## Sr8Mn7TaSe8O48 [#5]
r2SCAN+U results
remark: the magnetic order is undecided
maximum local magnetic moment: 3.30 Bohr magnetons
net magnetization: 0.05 T
E(lowest non-FM order) − E(FM): -1 meV per magnetic atom

## GdY17Ga6O36 [P1]
DFT (r2SCAN) results
remark: the magnetic order is undecided
maximum local magnetic moment: 6.83 Bohr magnetons
net magnetization: 0.10 T
E(lowest non-FM order) − E(FM): 0.0 meV per magnetic atom

## Ba2VF6 [#14]
r2SCAN+U results
remark: the magnetic order is undecided
maximum local magnetic moment: 2.22 Bohr magnetons
net magnetization: 0.23 T
E(lowest non-FM order) − E(FM): 0.0 meV per magnetic atom

## NiIrP6 [#12]
DFT (r2SCAN) results
maximum local magnetic moment: 0.15 Bohr magnetons
net magnetization: 0.03 T
absolute value of the spin polarization at EF: 17 %

## FeMo(BO3)2 [#148]
r2SCAN+U results
maximum local magnetic moment: 4.05 Bohr magnetons
net magnetization: 0.24 T
E(lowest non-FM order) − E(FM): -100 meV per magnetic atom

## NaMoO3 [#221]
r2SCAN+rVV10 results
remark: the magnetic order is undecided
maximum local magnetic moment: 0.09 Bohr magnetons
net magnetization: 0.03 T
absolute value of the spin polarization at EF: 4 %
E(lowest non-FM order) − E(FM): 1 meV per magnetic atom

## TiPd2CuIn2 [#164]
hybrid DFT (HSE06) results
maximum local magnetic moment: 0.92 Bohr magnetons
net magnetization: 0.00 T
E(lowest non-FM order) − E(FM): -33 meV per magnetic atom

## CoNiB2 [#38]
DFT (r2SCAN) results
maximum local magnetic moment: 0.67 Bohr magnetons
net magnetization: 0.00 T
absolute value of the spin polarization at EF: 0.00 %
E(lowest non-FM order) − E(FM): -24 meV per magnetic atom

## Mg7Hg8TcSe8S8 [#160]
r2SCAN+rVV10 results
maximum local magnetic moment: 3.29 Bohr magnetons
net magnetization: 0.00 T
E(lowest non-FM order) − E(FM): -10 meV per magnetic atom

## ThZr4Ti2TcSe16 [C2/m]
r2SCAN+rVV10 results
remark: the magnetic order is undecided
maximum local magnetic moment: 2.10 Bohr magnetons
net magnetization: 0.06 T
E(lowest non-FM order) − E(FM): -7 meV per magnetic atom

## UB2 [#191]
DFT (r2SCAN) results
remark: the magnetic order is undecided
maximum local magnetic moment: 1.02 Bohr magnetons
net magnetization: 0.42 T
absolute value of the spin polarization at EF: 20 %
E(lowest non-FM order) − E(FM): 2 meV per magnetic atom

## Sr16PaRuTa6O24N8 [P1]
DFT (r2SCAN) results
remark: the magnetic order is undecided
maximum local magnetic moment: 1.42 Bohr magnetons
net magnetization: 0.00 T
E(lowest non-FM order) − E(FM): -1 meV per magnetic atom

## Gd15MoO24 [#148]
hybrid DFT (HSE06) results
maximum local magnetic moment: 6.87 Bohr magnetons
net magnetization: 0.00 T
E(lowest non-FM order) − E(FM): -5 meV per magnetic atom

## Ca7Mn8BTe8O48 [P1]
r2SCAN+U results
remark: the magnetic order is undecided
maximum local magnetic moment: 3.29 Bohr magnetons
net magnetization: 0.01 T
E(lowest non-FM order) − E(FM): -1 meV per magnetic atom

## Ti5NbC4 [#12]
DFT (r2SCAN) results
remark: the magnetic order is undecided
maximum local magnetic moment: 0.09 Bohr magnetons
net magnetization: 0.06 T
absolute value of the spin polarization at EF: 23 %
E(lowest non-FM order) − E(FM): 1 meV per magnetic atom

## CaCr2O4 [#62]
r2SCAN+U results
maximum local magnetic moment: 2.42 Bohr magnetons
net magnetization: 0.00 T
E(lowest non-FM order) − E(FM): -13 meV per magnetic atom
experiment: ordered moment = 2.88 μB (for Cr, 1.5 K, neutron powder diffraction)